DFT results

compound	symmetry	system	experiment	method	calculated band-gap energy [eV]
HgS5Zn4	I-4m2	constrained to the Cd4HgS5 lattice	-	LDA	0.34
BaZrSi3O9	P-6c2	-1.5% biaxial strain in the (0001) plane	-	HSE06	6.61
BaTi2O5	C2	-	band gap 3.4 eV (single crystal, optical absorption edge)	PBE0	4.32
Hf5N7Zr2	C2/m	-	-	r2SCAN	0.00
Ge3Si	P3m1	-2.25% biaxial strain in the (0001) plane, other dimensions held	-	B3PW91	1.13
GeTe	-	sheet, +3% biaxial strain in its plane	-	RPBE	1.14
Ga2In2Se3Te	P3m1	-	-	HSE06	0.64
InN5Sc4	I4/m	-	-	HSE03	1.84